Calculated properties

GGA-PBE gives tetragonal Ca2SbVO6 [I4/m] a density of states within about 0.2 eV of the Fermi level of 0.468 states/eV per atom, a spin polarisation near the Fermi level of 99.91 % and a largest spin moment on one atom of 1.781 μB.

PET-OMat-S (machine-learned potential) predicts that trigonal NbBGe2 [P3m1] has a bulk modulus of 85 GPa.

MACE-MPA-0 (machine-learned potential) predicts that trigonal Sn3Ge5 [P3m1] (uniaxial strain ∥ [11-20]: +1.5%) has a volume of 28 Å³/atom.

GGA-PBEsol gives a 2D sheet of As4Se3S3 (uniaxially strained by +2% along a shortest lattice vector) a lattice constant a of 4.224 Å, a lattice constant b of 11.64 Å, a mean distance to the nearest neighbour of 2.315 Å, a height between the outermost atoms of 2.798 Å, a shortest distance from Se to its first shell of neighbours of 2.391 Å and a longest distance from Se to its first shell of neighbours of 2.454 Å.

HSE predicts that monoclinic H4FePtO4 [P2/m] (lattice fixed to that of H4FeNiO4) has a largest spin moment on one atom of 3.469 μB.

r²SCAN gives antifluorite lithium telluride [Fm-3m] a lattice constant a of 6.499 Å, a density of 3.423 g/cm³, a mean distance to the nearest neighbour of 2.814 Å, a shortest distance from Li to its first shell of neighbours of 2.814 Å and a longest distance from Li to its first shell of neighbours of 2.814 Å. As measured, it has a = 6.51 Å (cF12) and a density of 3.39 g/cm³ (fluorite, X-ray).

GGA-PBEsol predicts that orthorhombic PtPdSi2 [Pmn21] (lattice fixed to that of PtNiSi2) has a mean distance to the nearest neighbour of 2.381 Å and a mean distance from the Pd site to its 10 nearest neighbours of 2.573 Å.

PET-OMAD-S (machine-learned potential) gives hexagonal CsCdBr3 (cesium cadmium bromide) [P63/mmc] (uniaxial strain ∥ [0001]: -0.5%) a volume of 34 Å³/atom. When unstrained CsCdBr3 (P63mc) is measured, the volume is 34.87 Å³/atom (293 K, diffraction).

rSCAN predicts that TiTa [Cmmm] (+3% uniaxial strain along [100]) has a density of states within about 0.2 eV of the Fermi level of 1.657 states/eV per atom and a mean Fermi velocity of 3.649 10⁵ m/s.

PBE+D3(BJ) predicts that BiSbS3 [Cm] has a density of 5.877 g/cm³, a mean distance to the nearest neighbour of 2.581 Å, a lattice constant a of 14.30 Å, a lattice constant b of 3.846 Å, a lattice constant c of 8.794 Å and a β of the conventional cell of 94.13 °.

r²SCAN gives monoclinic Pt3Pd5Ge8 [Pm] ((100) biaxial strain, ε = +1%) a density of states within about 0.4 eV of the Fermi level of 0.297 states/eV per atom.

rSCAN gives wurtzite indium arsenide [P63mc] a volume of 28 Å³/atom. Measurements on InAs (F-43m) find a volume of 27.79 Å³/atom (diffraction).

GGA-PBE gives trigonal PbSc4Te7 [P-3m1] a hole mass (harmonic mean over directions) of 0.452 m_e.

SevenNet-0 (machine-learned potential) gives trigonal Au3Sn2Cu2Al2 [P3m1] a volume of 19 Å³/atom.

GGA-PBE predicts that tetragonal MoWSe6 [P4mm] (remark: doubtful) has a lattice constant c of 6.729 Å.

GGA-PBE gives trigonal CdZnSSe [P3m1] ((0001) biaxial strain, ε = -1.2%) a strain normal to the (0001) plane of 0.839 %.

LDA predicts that tetragonal PbRu2SnO6 [P4/mmm] has a volume of 12 Å³/atom.

GGA-PBE predicts that monoclinic In3Ga2AlN6 [Cm] has a theoretical smallest direct gap of 0.586 eV.

GGA-PBE predicts that trigonal InGaAs2 [P3m1] has a volume of 27 Å³/atom.

GGA-PBEsol gives Cu2GeO2 [C2/c] a mean distance from the Ge site to its 4 nearest neighbours of 2.076 Å.

r²SCAN gives monoclinic B6N5P [Cm] ((010) biaxial strain, ε = +2%) a lattice constant a of 10.19 Å, a lattice constant b of 2.644 Å, a lattice constant c of 6.549 Å, a density of 3.251 g/cm³, a mean distance to the nearest neighbour of 1.617 Å and a shortest distance from P to its first shell of neighbours of 1.803 Å.

GGA-PBEsol predicts that a sheet of Ta3NbS8 (+2% biaxial strain in its plane) (remark: without LO-TO splitting) has a highest zone-center phonon of 387 cm-1.

GGA-PBE predicts that rhombohedral NiCu5Al2 [R-3m] ((11-20) biaxial strain, ε = -3%) has a theoretical band gap of 0.0 eV.

SCAN predicts that rhombohedral BiRuLa2O6 [R3] (at 10 gigapascals) has a magnetic moment of 0.1 μB/atom.

SCAN gives ZrTi2N3 [P-3m1] a density of states within about 0.2 eV of the Fermi level of 0.349 states/eV per atom.

optB88-vdW gives trigonal ZrSeTe [P3m1] (remark: doubtful) a density of states within about 0.2 eV of the Fermi level of 0.246 states/eV per atom.

GGA-PBEsol predicts that tetragonal Y2O2Te (yttrium oxytelluride) [I4/mmm] ((001) biaxial strain, ε = +1%) has a theoretical band gap of 1.0 eV.

GGA-PBEsol gives orthorhombic HfPtSi [Pnma] (uniaxial strain ∥ [001]: -1.5%) an energy relative to the unstrained cell of 3.537 meV/atom and a uniaxial stress, positive in tension of -4.745 GPa.

PET-OMAD-S (machine-learned potential) gives tetragonal Ca2LaCP [P4mm] (+1.5% biaxial (001) strain at constant perpendicular cell length) an energy relative to the unstrained cell of 4.179 meV/atom and a mean in-plane stress, positive in tension of 1.732 GPa.

GGA-PBEsol gives rhombohedral NiZnTi2O6 [R3] (remark: doubtful) an electron effective mass of 2.81 m_e.

GGA-PBE predicts that trigonal WMoN2 [P3m1] ((10-10) biaxial strain, ε = -1.5%) (remark: doubtful: the k-mesh, or the interpolation on it, may be too coarse) has a mean Fermi velocity of 3.379 10⁵ m/s.

EAM (force field) gives orthorhombic TaW [Cmmm] (uniaxial strain ∥ [100]: -1.5%) (remark: without LO-TO splitting) a highest zone-center phonon of 200 cm-1.